Calculated properties

Calculations on NiCu$_{2}$Al (F-43m) with SevenNet-0 (machine-learned potential) yield an elastic stiffness constant C$_{11}$ of 144.3 GPa, an elastic stiffness constant C$_{12}$ of 151.9 GPa and an elastic stiffness constant C$_{44}$ of 69.39 GPa.
Calculations on AuSn$_{2}$ (R-3m) (shear strain of +2.25% between the [11-20] and [0001] directions) with GGA-PBEsol yield a computed energy gap of 0.00 eV. Experimentally, unstrained AuSn2 (Pbca) has a band gap of 0 eV (a metal, no gap).
Calculations on VS$_{2}$ (R3m) (-3.6% strain applied along the [1-100] axis) with LDA (remark: doubtful; without LO-TO splitting) yield a highest phonon wavenumber at q = 0 (without LO–TO splitting) of 428 cm-1. In experiments on unstrained VS2 (P-3m1), the highest zone-centre phonon is 390 cm⁻¹ (powder, 5 K, far-infrared absorption in a CsI pellet).
Calculations on ordered K$_{0.5}$Rb$_{0.5}$NaS (P4mm) with r²SCAN (remark: doubtful) yield an orientationally averaged effective hole mass (harmonic average) of 1.519 mₑ.
Calculations on OsO2 (P42/mnm) with r²SCAN yield a volume per atom of 10.6 Å^3/atom. In the lab, it shows a volume of 10.75 Å³/atom (diffraction).
Calculations on CsHgBiF6 (P312) with HSE (remark: without LO-TO splitting) yield a highest phonon wavenumber at q = 0 (without LO–TO splitting) of 420 cm-1.
Calculations on Co$_{2}$ZrGe$_{2}$ (I4/mmm) (-0.8% (110) biaxial strain) with HSE03 yield a volume per atom of 14.1 Å^3/atom.
Calculations on AgLaO2 (R-3m) with r²SCAN yield a lowest optical phonon frequency at Γ (imaginary shown as negative) of 84.25 cm-1, an average electronic part of the relative permittivity of 4.477, a n$_{avg}$ (long-wavelength limit, mean over directions) of 2.116 and a linear birefringence (e-ray index minus o-ray index) of -0.060.
With HSE, we obtain for Ir$_{2}$PtCu$_{2}$Al$_{3}$ (Cmm2) a computed energy gap of 0.00 eV.
With r2SCAN+rVV10, we obtain for Ca$_{2}$TeI$_{2}$ (R-3m) (at the lattice parameters of Sr$_{2}$TeI$_{2}$) a lowest optical phonon frequency at Γ (imaginary shown as negative) of 43.31 cm-1.
With HSE06+D3(BJ), we obtain for PtSSe (P3m1) (pressure: 2 GPa) a density of states N(E) averaged over approximately E$_{F}$ ± 0.4 eV of 0.153 states/eV per atom.
Calculations on foordite (SnNb$_{2}$O$_{6}$) (ε = -3.6% along [100], all other strain components zero) with GGA-PBEsol yield a lowest optical phonon frequency at Γ (imaginary shown as negative) of 70.56 cm-1, an average electronic part of the relative permittivity of 7.178 and a n$_{avg}$ (long-wavelength limit, mean over directions) of 2.679.
Calculations on NiRh2 (Immm) (on the lattice of IrRh2) with HSE yield a computed energy gap of 0.00 eV.
With GGA-PBEsol, we obtain for La3TlC (Pm-3m) a computed energy gap of 0.00 eV.
Calculations on Lu$_{2}$OSeF$_{2}$ (R-3m) (+1% (11-20) biaxial strain) with GGA-PBEsol (remark: without LO-TO splitting) yield a highest phonon wavenumber at q = 0 (without LO–TO splitting) of 522 cm-1.
Calculations on cubic GaN (+2.25% strain applied along the [111] axis) with TM yield a computed E$_{g}$ (direct) of 1.552 eV. Measurements on unstrained GaN (cubic, F-43m) find a band gap of 3.3 eV.
With r²SCAN, we obtain for MgZnI2 (P63/mmc) an average electronic part of the relative permittivity of 3.659, a n$_{avg}$ (long-wavelength limit, mean over directions) of 1.913 and a linear birefringence (e-ray index minus o-ray index) of -0.205.
Calculations on BeZn3Se4 (Pm) (+2.4% biaxial strain in the (010) plane) with r²SCAN (remark: without LO-TO splitting) yield a highest phonon wavenumber at q = 0 (without LO–TO splitting) of 443 cm-1.
With HSE, we obtain for LiSbTe2 (P4mm) a ΔE$_{f}$ of -0.48 eV per atom.
With PBEsol+DMFT, we obtain for Rh$_{2}$CdIn$_{3}$ (Fmmm) a largest screened d-shell local moment in the paramagnetic phase of 0.049 μ_B, a maximum instantaneous local moment of a d shell of 1.123 μ_B and an effective mass enhancement of 1.064.
Calculations on V$_{2}$Ru$_{3}$Zn (P4/mmm) (ε = -2.4% along [001], all other strain components zero) with PET-OMAD-S (machine-learned potential) (remark: without LO-TO splitting) yield a highest phonon wavenumber at q = 0 (without LO–TO splitting) of 328 cm-1.
Calculations on GaBP$_{2}$ (P-4m2) (-1.2% (110) biaxial strain) with GGA-PBEsol yield a strain energy of 3.257 meV atom⁻¹ and an avg. in-plane stress (+ = tension) of -2.805 GPa.
Calculations on Sr2CaAg (P4mm) with SevenNet-0 (machine-learned potential) (remark: without LO-TO splitting) yield a highest phonon wavenumber at q = 0 (without LO–TO splitting) of 142 cm-1.
With r2SCAN+D3(BJ), we obtain for La$_{2}$SeO$_{5}$ (Aem2) (remark: without LO-TO splitting) a highest phonon wavenumber at q = 0 (without LO–TO splitting) of 821 cm-1.